Calculated properties

## delta-MoN in No. 186, +6.75% [0001]/[1-100] shear strain
r²SCAN results
remark: doubtful: the cells may differ in a second way, such as a distortion that only some of them made, so their differences needn't come from the stated change
average DOS within approximately ±0.4 eV of the Fermi level: 0.397 states/eV per atom

## α-MoCl3 in No. 12
r2SCAN+rVV10 results
maximum site-projected spin moment: 1.524 μ_B

## PbSi3C4 in No. 215
GFN1-xTB (tight binding) results
bulk modulus K: 180 GPa

## ScGaAl2P4 in P4/mmm, +2% biaxial strain in the (001) plane
r²SCAN results
lattice parameter a: 3.715 Å
lattice parameter c: 10.14 Å
ρ_calc: 3.470 g/cc
mean NN distance: 2.504 Å
minimum first-shell coordination distance d_min of Sc: 2.627 Å
longest Sc–neighbour distance in the first coordination sphere: 2.636 Å

## SnSiO4 in No. 4, biaxially strained by -1.5% in the (010) plane, cell otherwise fixed
GGA-PBEsol results
calculated lowest direct bandgap: 2.576 eV

## SiC in No. 156
LDA results
volume: 10.4 Å^3/atom
experiment: SiC (R3m): volume 10.35 Å³/atom (diffraction)

## ferruccite (NaBF4) in No. 63
GGA-PBEsol results
calculated lowest direct bandgap: 8.233 eV

## V2O5 in C2/m
GGA-PBEsol results
remark: doubtful
hole effective mass (harmonic mean over directions): 2.102 mₑ

## Ga4TeSe2S in No. 156
HSE06@PBE results
calculated VBM–CBM gap: 1.21 eV

## BaPbSn2O6 in No. 123, uniaxial strain ∥ [001]: +1%, transverse dimensions constant
WC results
remark: doubtful
hole effective mass (harmonic mean over directions): 1.512 mₑ

## wurtzite MgTe in No. 186, +2.4% uniaxial deformation along [0001]
PBE+D3 results
elastic strain energy: 2.548 meV per atom
σ_uniaxial (tensile > 0): 1.058 GPa

## Ni3Sn2Bi2 in No. 8, uniaxial strain ∥ [100]: +2%, transverse dimensions constant
GGA-PBE results
mean NN distance: 2.664 Å
minimum first-shell coordination distance d_min of Ni: 2.581 Å
longest Ni–neighbour distance in the first coordination sphere: 3.268 Å

## VP2O7 in No. 14, (001) in-plane biaxial strain of -2.4%
RPBE results
magnetic moment per atom: 0.10 μB/atom

## WMoGeSi3 in No. 99, biaxially strained by +3.6% in the (001) plane, cell otherwise fixed
LAK results
average DOS within approximately ±0.4 eV of the Fermi level: 0.106 states/eV per atom

## YLuO3 in No. 156
revTPSS results
hole effective mass (harmonic mean over directions): 0.798 mₑ

## layered perovskite La2Ag2Ti3O10
LDA results
calculated lowest direct bandgap: 1.886 eV

## TaCrP8 in No. 5
PET-OMat-S (machine-learned potential) results
Hill shear modulus: 66.03 GPa
modulus of elasticity (Hill average): 166.2 GPa

## Co5Ag2Cu in No. 156, (0001) in-plane biaxial strain of -1.5%
EAM (force field) results
volume: 12.7 Å^3/atom

## ZrTiO4 in No. 119, (001) in-plane biaxial strain of -3%
GGA-PBEsol results
(001) out-of-plane strain: 4.436 %

## InAlO3 in No. 160
rSCAN results
volume: 11.3 Å^3/atom

## Pb2TiSnO6 in No. 25, (100) in-plane biaxial strain of -1.5%
GGA-PBE results
volume: 13.6 Å^3/atom

## WCrO6 in No. 123, at the lattice parameters of WMoO6
SCAN results
remark: doubtful
average DOS within approximately ±0.2 eV of the Fermi level: 0.460 states/eV per atom

## ZrSi5C6 in R3
PET-OMAD-S (machine-learned potential) results
Hill shear modulus: 118.6 GPa
modulus of elasticity (Hill average): 295.3 GPa
C11: 363.1 GPa
C12: 150.6 GPa
C13: 92.33 GPa
C33: 348.0 GPa

## CaFeIn3Ge in No. 63
GGA-PBE results
lattice parameter a: 4.317 Å
lattice constant b: 16.86 Å
lattice parameter c: 7.440 Å

## Pb3Sn3STe5 in No. 47
GGA-PBE results
remark: without LO-TO splitting
highest-frequency Γ mode without LO–TO splitting: 143 cm-1

## GaAl2PAs2 in No. 44
PBE+D4 results
hole effective mass (harmonic mean over directions): 0.216 mₑ

## galena (PbS), +1.2% [001]/[110] shear strain
PET-MAD-S 1.6 (machine-learned potential) results
remark: without LO-TO splitting
highest-frequency Γ mode without LO–TO splitting: 76 cm-1
experiment: unstrained PbS (Fm-3m): highest zone-centre phonon 65 cm⁻¹ (at 300 K)

## CaGa2 in No. 191, P6/mmm starting geometry
GGA-PBE results
remark: doubtful: it includes the strain energy of another functional's geometry
relative total energy (R-3m phase taken as zero): -132.2 meV per atom

## LiZn3B in No. 191, at p = 6 GPa
GGA-PBE results
lattice parameter a: 5.142 Å
lattice parameter c: 5.660 Å
ρ_calc: 5.481 g/cc
mean NN distance: 2.297 Å

## HfTi2TaO8 in Pmmm
revTPSS results
maximum site-projected spin moment: 0.293 μ_B

## B4N3Sb in Pmm2
GGA-PBEsol results
average DOS within approximately ±0.2 eV of the Fermi level: 0.131 states/eV per atom

## WZrS2Se2 in No. 6
GFN1-xTB (tight binding) results
remark: doubtful: it relaxed to a cell whose proportions differ from the given one's by over 8%
average DOS within approximately ±0.4 eV of the Fermi level: 0.530 states/eV per atom
Hill shear modulus: 19.44 GPa
modulus of elasticity (Hill average): 51.84 GPa
ν_VRH: 0.334